First-principles data

When HfSnS4 (space group Cmmm) (-1.5% uniaxial strain along [100]) is calculated with PBEsol, the a is 8.330 Å, the lattice constant b is 8.567 Å, the lattice parameter c is 3.751 Å, the theoretical density is 5.279 g cm⁻³, the average nearest-neighbor distance ⟨dNN⟩ is 2.500 Å and the distance from sulfur to the closest atom in its first coordination shell is 2.498 Å.

When InGaP2 (space group P3m1) (+4.5% biaxial strain in the (0001) plane) is calculated with r²SCAN, the strain energy is 43.75 meV/atom and the direction-averaged in-plane stress σip (positive for tension) is 6.343 GPa.

We ran LDA on FeRu (space group Fd-3m) (remark: not the ground state; doubtful) and found that its heat of formation is 0.12 eV per atom.

When Co2CuAl (space group P3m1) is calculated with PET-OMat-S (machine-learned potential), the C44 is 58.22 GPa, the Poisson's ratio from the Hill-averaged bulk and shear moduli is 0.309, the aggregate compressional wave velocity VP is 5.663 km/s, the polycrystalline shear wave velocity is 2.975 km/s and the Debye characteristic temperature from elastic data is 432.8 K.

When TlAlH4 (space group I4/mcm) (+4.5% biaxial strain in the (001) plane) is calculated with PBE, the volume is 12.9 Å³/atom.

When Sr3Zr2SnO9 (space group P4/mmm) is calculated with PBE (remark: without LO-TO splitting), the top zone-centre optical mode is 758 cm⁻¹.

We ran PET-OMat-S (machine-learned potential) on Y3InC (space group Pm-3m) and found that its minimum optical phonon frequency ω_min at the Γ point (imaginary modes negative) is 96.23 cm⁻¹.

Experiment gives Sr2CuB2O6 (P21/c) at ambient pressure a volume of 12.26 Å³/atom (diffraction). When Sr2CuB2O6 (space group R-3m) (at 12 GPa) is calculated with PBE, the volume is 10.6 Å³/atom.

When ordered Mg0.25Cd0.75S0.5Se0.5 (space group P3m1) (on the lattice of MgZn3S2Se2) is calculated with PBE0, the calculated energy gap is 3.02 eV.

We ran r²SCAN+rVV10 on Ag2PdSn (space group Pm) (+1.6% uniaxial strain along [100]) and found that its calculated energy gap is 0.00 eV.

When a 2D slab of ordered In0.5Ga0.5Se is calculated with r²SCAN (remark: doubtful), the IP is 6.05 eV.

We ran PW91 on B1 aluminum nitride and found that its direction-averaged hole mass mh (harmonic mean) is 0.578 m₀.